DFT results

G₀W₀@r²SCAN run on monoclinic ZnS2O7 (space group P21) finished: minimum over k of Ec(k) − Ev(k) in r2SCAN-based G0W0 = 8.78 eV, difference between the direct and fundamental band gaps (G0W0 from r2SCAN) = 0.01 eV
HSE06 run on rhombohedral AgNiCl3 (space group R3c) finished: computed band gap Eg = 3.4 eV
r²SCAN+rVV10 run on monoclinic KNiO2 (space group C2/m) (remark: the magnetic order is undecided) finished: net spin moment = 0.2 μB per atom
r²SCAN+rVV10 run on cubic Cs2NaYI6 (space group Fm-3m) finished: density = 4.26 g/cm^3, signed distance to the hull of all other phases (positive above) = 10 meV/atom, crystal binding energy relative to isolated atoms = 3.26 eV/atom
r²SCAN+rVV10 run on NbS3 (space group P21/m), no spin finished: E_f = -0.9 eV/atom
r²SCAN+U run on monoclinic CaCo(TeO3)2 (space group P21/c) finished: max. atomic moment = 2.62 μ_B, saturation magnetization = 0.00 T, energy by which FM order is favored over the best competing order = -10.8 meV per magnetic atom
r2SCAN run on La4As3Te (space group R-3m), no spin finished: E_f = -1.9 eV/atom
rev-vdW-DF2 run on alpha-GeSe (space group Pnma) finished: density = 5.27 g/cm^3, signed distance to the hull of all other phases (positive above) = 20 meV/atom [experimental value: density = 5.52 g/cm³ (orthorhombic)]
HSE06 run on vacancy-ordered double perovskite Cs2ZrBr6 (space group Fm-3m) finished: computed band gap Eg = 3.8 eV [experimental value: Cs2ZrBr6 (Fm-3m): optical gap = 3.76 eV (nanostructure, UV-visible absorption onset)]
HSE06 run on orthorhombic CaLuO2(NO2) (space group Cmm2) finished: average volume per atom = 14 A^3/atom
r²SCAN+rVV10 run on orthorhombic Ag2Te (space group P212121), no spin finished: density = 8.36 g/cm^3, crystal binding energy relative to isolated atoms = 3.02 eV/atom [experimental value: Ag2Te (P21/c): cohesive energy = 2.82 eV per atom (heats of formation); Ag2Te (hessite, P21/c): density = 8.4 g/cm³ (calculated from X-ray cell)]
HSE06 run on tetragonal NaBiO2 (space group P42mc) finished: computed band gap Eg = 2.4 eV
r2SCAN run on tetragonal ZrVSi (space group P4/nmm) finished: net spin moment = 0.0 μB per atom
r²SCAN+rVV10 run on orthorhombic NiV2Br6 (space group Pnnm) finished: average volume per atom = 24 A^3/atom
HSE06 run on hexagonal YPt2In (space group P63/mmc) finished: E_f = -1.1 eV/atom
HSE06 run on orthorhombic RbVO3 (space group Pbcm) finished: computed Eg^dir = 4.72 eV [experimental value: band gap = 3.1 eV (powder, 295 K, diffuse reflectance)]
PBE run on tetragonal PrNi2Ge2 (space group P4/nmm) finished: E_f = -0.7 eV/atom
PBE run on orthorhombic TiTaB3 (space group Cmcm) finished: E_f = -1.0 eV/atom
r2SCAN run on LuAgAl (space group P-62m) finished: signed distance to the hull of all other phases (positive above) = 18 meV/atom, crystal binding energy relative to isolated atoms = 4.01 eV/atom, D(EF) = 0.53 per eV per atom
PBE run on tetragonal Pd4Se (space group P-421c) finished: E_f = -0.2 eV/atom
r²SCAN0 run on tetragonal ordered Rb0.2Li0.8F (space group I-4) finished: net spin moment = 0.0 μB per atom
r2SCAN run on V5Be2B4 (space group Immm), no spin finished: shear modulus = 147 GPa, elastic modulus = 363 GPa
optB86b-vdW run on LiBiPoBr2 (space group R3m) finished: net spin moment = 0.0 μB per atom
r2SCAN run on hexagonal ZrRu6P4 (space group P-6m2) finished: shear modulus = 105 GPa, elastic modulus = 279 GPa